Simulation summary

At the rev-vdW-DF2 level, r-BN (at p = 1.5 GPa) shows a volume of 8.5 Å³/atom. When BN (F-43m) at ambient pressure is measured, the volume is 5.91 Å³/atom (diffraction). According to PBEsol, tetragonal Au$_2$InSn$_3$ (P$\bar{4}$m2) has a formation energy of -0.18 eV/atom. According to PBEsol+D3(BJ), monoclinic CaMgIn$_4$O$_8$ (Pm) (remark: doubtful: it relaxed to a cell whose proportions differ from the given one's by over 8%) has a hole mass (harmonic mean over directions) of 2.916 m_e and an energy of mixing from CaIn2O4 and MgIn2O4 in the P21/m structure of 35.70 meV/atom. At the PET-OMat-S (machine-learned potential) level, rhombohedral Cd$_6$ZnSe$_7$ (R3m) shows a formation energy of -0.63 eV/atom.